DFT results

Formula; Space group; System; Method; Remark; Result; measured
Al4SbPAs2; No. 6; -; GW (G0W0@PBE); -; computed band gap E_g 1.52 eV; -
alpha-cristobalite SiO2; P41212; (001) surface, 5.2 Å film; HSE06@PBE; -; computed E_g^dir 5.350 eV; bulk SiO2 (P42/mnm): optical gap = 8.75 eV (single crystal, 290 K, optical absorption threshold)
Pb2Sn2S2TeSe; No. 6; -; PET-OMat-S (machine-learned potential); -; volume per atom 29.1 Å^3/atom; -
1T-SnSe2; -; nanosheet, 3 layers thick; PBEsol+D3(BJ)+SOC; -; valence band maximum below the vacuum level 5.88 eV; -
MnP-type PdSi(001) surface; -; 6.1 Å thick; PBE; -; density of states within about 0.2 eV of the Fermi energy 0.447 states/eV per atom; -
Zr2S3Se; No. 156; Sb at the S position (site 1 of 3), 1 of 12 replaced; PBE; doubtful: it includes the strain energy of another functional's geometry; substitution energy 2.90 eV; -
Ga4TeSe2S; No. 156; neutral antisite Ga on the S sublattice, 32 atoms/cell; PBE+D3(BJ); -; largest local magnetic moment (spin contribution) 0.141 μ_B; -
2H-TaS2; -; nanosheet, 4 layers thick; LDA; -; density of states within about 0.2 eV of the Fermi energy 0.743 states/eV per atom; -
ZrTiO4(100) surface; No. 31; 5.8 Å thick; PBE+U; doubtful: it includes the strain energy of another functional's geometry; γ_surf 0.40 J/m2; -
InAs; -; (110) film, about 11 Å thick; PBE; -; valence band maximum below the vacuum level 4.84 eV; -
Janus PtSSe; P3m1; Cl substituting for S, 11.1% Cl; rev-vdW-DF2; -; density of states within about 0.4 eV of the Fermi energy 0.261 states/eV per atom; -
C15 ZrMo2; -; Ti at the Zr position, 1 of 8 replaced; PBE; -; "cell length a 7.587 Å; avg. dopant–NN distance (16 neighbors) 3.164 Å; change in average atomic volume -0.927 %"; -